Simulation summary

Task: estimate the LDA result for CoNi [No. 123].
Answer: density of states within about 0.2 eV of the Fermi level 1.235 states/eV per atom, spin polarisation near the Fermi level -69.41 % and largest spin moment on one atom 1.589 μB
Measurements on CoNi (alloy, Fm-3m) find an ordered moment of 1.8 μB (for Co, neutron diffuse scattering).

Q: What does r2SCAN+rVV10 give for SrCu₄As₂ [No. 166]?
A: The density of states within about 0.4 eV of the Fermi level is 0.205 states/eV per atom.

Q: What does HSE06@PBE give for ordered Ga₀.₅Al₀.₅N(11-20) surface [No. 156] (film 6.3 angstroms in thickness)?
A: The electron affinity is 3.21 eV.

Task: estimate the GGA-PBEsol result for In₆Ga₆P₉SbAs₂ [No. 6].
Answer: theoretical band gap 0.29 eV